Computed values

1. AsPO₄ in R3, rhombohedral: DFT-HSE06 calculated minimum direct band gap 5.90 eV
2. Ti4NbN4 in Cm: anisotropic Eliashberg theory in r²SCAN anisotropic Migdal–Eliashberg critical temperature T_c (r²SCAN, SOC-corrected where applicable) 4.0 K
3. NdCrSe₃ in Pnma, orthorhombic: r²SCAN, without spin-orbit coupling, averaged at 300 K, over all directions average hole effective mass 0.47 m0
4. Zn₃Sn₂P₄Te (112) in I-4m2, tetragonal: r²SCAN+rVV10 surface formation energy 0.89 J m-2
5. La₂AsCl₂ in R-3m, rhombohedral: vdW-DF3-opt2 volumetric mass density 4.81 g/cm3, energy relative to competing phases 12 meV/atom, DOS at the Fermi level 0.36 per eV per atom
6. ZnAlAsTe in R3m, rhombohedral, temperature: 300: r²SCAN+rVV10 lattice thermal conductivity κ_L in the c direction at room temperature from the phonon BTE with the r2SCAN functional 19.44 W/m·K
7. Sc₆Fe₁₅Ga₈ in Fm-3m, cubic: a learned potential, quasi-harmonic to first order, on a structure that the potential relaxed and DFT didn't direction-averaged linear CTE at room temperature (MLIP) 16.0 ppm/K, average linear CTE (300–1000 K, MLIP) 16.8 ppm/K, thermodynamic Grüneisen parameter at room temperature computed with a machine-learned interatomic potential 1.75, MLIP-predicted isochoric thermal pressure coefficient at room temperature 4.72 MPa/K, a-axis CTE at room temperature (MLIP) 16.0 ppm/K, b-axis CTE at room temperature (ML potential) 16.0 ppm/K
8. Ta₉Ir₈AuGa₂Ge₇ in Imm2, orthorhombic: DFT-r2SCAN calculated electronic band gap 1.15 eV
9. 3R-copper(I) aluminate: first-order quasi-harmonic phonons in HSE06 (with r²SCAN's k-mesh correction) mean atomic volume at room temperature from the HSE06 hybrid functional with lattice vibrations included 10.07 Å³/atom, proportion of the positive thermal expansion contribution cancelled by negative-Grüneisen phonons at room temperature in HSE06 3 %, lattice thermal expansion coefficient (1/a)(da/dT) at room temperature using HSE06 8.1 ppm/K, HSE06 α_b at room temperature 8.1 ppm/K, HSE06 α_c at room temperature 2.5 ppm/K, lowest eigenvalue of the HSE06 thermal expansion tensor α_ij at room temperature 2.5 ppm/K; vs experimental value: volume = 10.04 Å³/atom (diffraction), linear thermal expansion coefficient = 4.1 10⁻⁶/K (delafossite, along c, 298 to 1273 K), linear thermal expansion coefficient = 4.1 10⁻⁶/K (delafossite, along c)
10. ScHfN₂ in R-3m, rhombohedral, wavelength: 633, thickness: 10: r²SCAN, from the optical spectrum Drude plasma energy ħω_p 6.77 eV
11. CuAlGe2Si4As4 in C222: DFT-HSE06 calculated electronic band gap 0.40 eV
12. CuZnSe₂ in P3m1, trigonal: DFT-r2SCAN formation energy per atom -0.51 eV per atom
13. Ra2AuAs in Fm-3m, temperature: 300: Boltzmann equation in r²SCAN+rVV10 average lattice thermal conductivity at room temperature (r2SCAN+rVV10) 1.12 W/m·K, lowest directional κ_L at room temperature (r2SCAN, phonon BTE) 1.12 W/m·K, max/min LTC anisotropy at room temperature (DFT-r2SCAN + BTE) 1.00, average frequency-normalised phonon linewidth at room temperature (Boltzmann transport, r2SCAN) 2.35 %, off-diagonal fraction κ_OD/κ_L at room temperature (BTE, r2SCAN) 5.22 %
14. SrHfV₂O₈ in P-1, triclinic: r²SCAN+U net magnetic moment μ 0.00 Bohr magnetons per atom
15. FeW₂O₆ in Immm, orthorhombic: DFT-r2SCAN bulk modulus K 204 GPa
16. KTaWO₆ in P3, trigonal: r²SCANh atomic volume 15.6 Å³/atom